{"compound": "In4SbAsBi2", "space_group": "I-4, no. 82", "method": "WC", "formation energy [eV atom⁻¹]": -0.03}
{"compound": "Ti2S3Se", "space_group": "Pm", "method": "optB88-vdW", "remark": "doubtful: it includes the strain energy of another functional's geometry", "formation energy [eV atom⁻¹]": -1.44}
{"compound": "yttrium copper manganese germanide YCuMnGe2", "space_group": "I-4m2, no. 119", "system": "uniaxial ε_[110] = +1.5%, ε_⊥ = 0", "method": "DFT (PBEsol)", "frequency of the lowest Γ-point optical mode (negative values denote imaginary frequencies) [cm^-1]": 100.8}
{"compound": "Co3Pt6Ni2Pd intermetallic", "space_group": "P-1, no. 2", "method": "HSE06 hybrid DFT", "formation energy [eV atom⁻¹]": -0.40}
{"compound": "barium iridium zinc nitride Ba2IrZnN", "space_group": "P4/mmm, no. 123", "system": "+1% uniaxial strain parallel to [110]", "method": "r2SCAN meta-GGA", "unit cell dimension a [Å]": 5.816, "lattice constant c [Å]": 3.768, "crystal density [g cm⁻³]": 7.119, "mean distance to the closest neighbouring atom [Å]": 2.610, "shortest Ba–X distance (X in the first shell) [Å]": 2.908, "longest center-to-vertex distance in the Ba coordination polyhedron [Å]": 2.908}
{"compound": "MgCdHgSe3", "space_group": "Cm", "method": "DFT-LDA", "formation energy [eV atom⁻¹]": -0.64}
{"compound": "barium zinc gallium silicide BaZnGa2Si", "space_group": "I-4m2, no. 119", "method": "r2SCAN meta-GGA", "crystal density [g cm⁻³]": 5.720, "mean distance to the closest neighbouring atom [Å]": 2.783, "unit cell dimension a [Å]": 4.503, "lattice constant c [Å]": 10.60, "Si-site bond length averaged over the 4 nearest neighbours [Å]": 2.618}
{"compound": "NaAg2AsSe4", "space_group": "I-4, no. 82", "method": "HSE06 hybrid DFT", "remark": "doubtful", "m_h* (harmonic average over directions) [m₀]": 1.231}
{"compound": "Ta2CN", "space_group": "P3m1, no. 156", "method": "DFT (PBEsol)", "frequency of the lowest Γ-point optical mode (negative values denote imaginary frequencies) [cm^-1]": 82.32}
{"compound": "wurtzite InP", "space_group": "P63mc", "method": "DFT-LDA", "calculated bandgap [eV]": 0.45, "experiment": "InP (P63mc): band gap = 1.42 eV (nanostructure, 300 K, photoluminescence)"}
{"compound": "YTi2 intermetallic", "space_group": "R-3m, no. 166", "method": "r2SCAN meta-GGA", "cell volume per atom [Å³ per atom]": 21.6}
{"compound": "dimagnesium silicate", "space_group": "P-3m1, no. 164", "method": "PET-OMat-S+D3(BJ) (machine-learned potential)", "cell volume per atom [Å³ per atom]": 10.5, "experiment": "Mg2SiO4 (Pnma): volume = 10.37 Å³/atom (295 K, diffraction)"}
{"compound": "V3Ta5 intermetallic", "space_group": "P4/mmm, no. 123", "method": "r2SCAN meta-GGA", "DOS within ~0.2 eV of E_F [states/eV per atom]": 1.555}
{"compound": "HfRh2Zn intermetallic", "space_group": "Immm, no. 71", "method": "SOGGA11", "cell volume per atom [Å³ per atom]": 15.6}
{"compound": "AlBN2", "space_group": "P-4m2, no. 115", "method": "BLYP", "cell volume per atom [Å³ per atom]": 8.4}
{"compound": "In3GaSe2S2", "space_group": "R3m", "method": "r2SCAN+D3(BJ)", "remark": "without LO-TO splitting", "top zone-centre optical mode [cm^-1]": 292}
{"compound": "MgYIr4 intermetallic", "space_group": "F-43m, no. 216", "method": "r2SCAN meta-GGA", "formation energy [eV atom⁻¹]": -0.59}
{"compound": "titanium niobium phosphide TiNbP2", "space_group": "P-3m1, no. 164", "system": "fixed TiWP2 cell", "method": "DFT-LDA", "calculated bandgap [eV]": 0.00}
{"compound": "Na3AgAu2F6", "space_group": "C2/m", "method": "DFT (PBEsol)", "G_VRH [GPa]": 11.70, "E_Hill [GPa]": 32.10, "Γ-point frequency of the computational cell's topmost phonon branch [cm^-1]": 502.3, "excess enthalpy over a mechanical mixture of C2/m NaAgF2 and C2/m NaAuF2 [meV per atom]": -10.64, "polycrystalline Poisson's ratio ν (Hill average)": 0.372, "polycrystalline P-wave velocity [km s⁻¹]": 3.004}
{"compound": "VMo intermetallic", "space_group": "Fd-3m, no. 227", "method": "DFT (PBEsol)", "cell volume per atom [Å³ per atom]": 14.1}
{"compound": "cesium indium fluoride Cs4InF5", "space_group": "I4, no. 79", "method": "r2SCAN meta-GGA", "m_e* [m₀]": 0.95}
{"compound": "Y3Zn2Ga", "space_group": "P4/mmm", "method": "PET-OMat-S (machine-learned potential)", "cell volume per atom [Å³ per atom]": 22.9}
{"compound": "SiGe", "space_group": "P-6m2, no. 187", "method": "WC", "energy difference ΔE with respect to the zincblende phase [meV per atom]": 7.78}
{"compound": "La2Gd2ON3", "space_group": "Pm, no. 6", "method": "DFT (PBEsol)", "unit cell dimension a [Å]": 6.164, "unit-cell parameter b [Å]": 3.559, "lattice constant c [Å]": 6.221, "crystal density [g cm⁻³]": 8.381, "mean distance to the closest neighbouring atom [Å]": 2.488, "conventional unit-cell parameter β [degrees]": 109.2}